Computed values

MgCN2 in R-3m, +1% biaxial strain in the (0001) plane | r2SCAN meta-GGA (remark: without LO-TO splitting) | maximum zone-center phonon frequency (no LO-TO splitting) 2131 cm^-1
TiZn2Ga in No. 123, lattice fixed to that of VZn2Ga | r2SCAN meta-GGA (remark: without LO-TO splitting) | maximum zone-center phonon frequency (no LO-TO splitting) 317 cm^-1
NaMg2GaO4 in No. 121 | DFT (PBEsol) (remark: without LO-TO splitting) | maximum zone-center phonon frequency (no LO-TO splitting) 627 cm^-1
Mg2CdP2 in No. 156 | PET-OMat-S (machine-learned potential) (remark: without LO-TO splitting) | maximum zone-center phonon frequency (no LO-TO splitting) 302 cm^-1
BaGe2I6 in R-3m | rVV10 (remark: without LO-TO splitting) | maximum zone-center phonon frequency (no LO-TO splitting) 156 cm^-1
Pb2MgS2Se in No. 164 | DFT (PBEsol) (remark: without LO-TO splitting) | maximum zone-center phonon frequency (no LO-TO splitting) 245 cm^-1
HfZr2S4Se2 in No. 164 | HSE06+D3(BJ) (remark: without LO-TO splitting) | maximum zone-center phonon frequency (no LO-TO splitting) 353 cm^-1
D022 NbAl3 in No. 139, under biaxial strain of -1.6% in the (110) plane | DFT (PBEsol) (remark: without LO-TO splitting) | maximum zone-center phonon frequency (no LO-TO splitting) 389 cm^-1
CsNS3 in No. 160, lattice fixed to that of FrNS3 | r2SCAN meta-GGA (remark: without LO-TO splitting) | maximum zone-center phonon frequency (no LO-TO splitting) 810 cm^-1
SrCo2GeP in I4mm | MACE-MPA-0 (machine-learned potential) (remark: without LO-TO splitting) | maximum zone-center phonon frequency (no LO-TO splitting) 346 cm^-1
rutile GeO2 in No. 136, [001], [110] shear strain component = +2.25% | PET-OMat-S+D3(BJ) (machine-learned potential) (remark: without LO-TO splitting) | maximum zone-center phonon frequency (no LO-TO splitting) 802 cm^-1 [lab value: unstrained GeO2 (rutile-type, P42/mnm): highest zone-centre phonon 873 cm⁻¹ (300 K, micro-Raman spectroscopy)]
Zr2TiAu in No. 123, under biaxial strain of +1.6% in the (100) plane | DFT (PBEsol) (remark: without LO-TO splitting) | maximum zone-center phonon frequency (no LO-TO splitting) 233 cm^-1
ScLaYAg in No. 99 | PET-OMat-S (machine-learned potential) (remark: without LO-TO splitting) | maximum zone-center phonon frequency (no LO-TO splitting) 154 cm^-1
SrAlSn3 in No. 107 | r2SCAN meta-GGA (remark: without LO-TO splitting) | maximum zone-center phonon frequency (no LO-TO splitting) 281 cm^-1
InGa3PSb2As in Pmm2, -1% uniaxial strain along [001] | DFT-LDA (remark: without LO-TO splitting) | maximum zone-center phonon frequency (no LO-TO splitting) 318 cm^-1
InSbS3 in No. 12, under biaxial strain of -0.5% in the (100) plane | HSE06+D3(BJ) (remark: without LO-TO splitting) | maximum zone-center phonon frequency (no LO-TO splitting) 337 cm^-1
rock-salt ScSe in Fm-3m, +2% biaxial strain in the (001) plane, other dimensions held | r2SCAN meta-GGA (remark: without LO-TO splitting) | maximum zone-center phonon frequency (no LO-TO splitting) 240 cm^-1
SrSn2Br5Cl in No. 8 | PET-OMAD-S (machine-learned potential) (remark: without LO-TO splitting) | maximum zone-center phonon frequency (no LO-TO splitting) 172 cm^-1
NbCu5 in No. 65 | r2SCAN meta-GGA (remark: without LO-TO splitting) | maximum zone-center phonon frequency (no LO-TO splitting) 252 cm^-1
ordered GaP0.5Sb0.5 in No. 160, under biaxial strain of -1.2% in the (0001) plane | MACE-MPA-0 (machine-learned potential) (remark: without LO-TO splitting) | maximum zone-center phonon frequency (no LO-TO splitting) 356 cm^-1
Hg3SSe2 in No. 156 | MACE-MPA-0 (machine-learned potential) (remark: without LO-TO splitting) | maximum zone-center phonon frequency (no LO-TO splitting) 242 cm^-1
Hf2ZrSSe5 in No. 8, under biaxial strain of -2% in the (001) plane | rVV10 (remark: without LO-TO splitting) | maximum zone-center phonon frequency (no LO-TO splitting) 289 cm^-1
CaCdZn2S4 in No. 38, ε_[100] = -1.5%, uniaxial | DFT (PBEsol) (remark: without LO-TO splitting) | maximum zone-center phonon frequency (no LO-TO splitting) 327 cm^-1
CrCuTe4 in No. 10 | r2SCAN meta-GGA (remark: without LO-TO splitting) | maximum zone-center phonon frequency (no LO-TO splitting) 238 cm^-1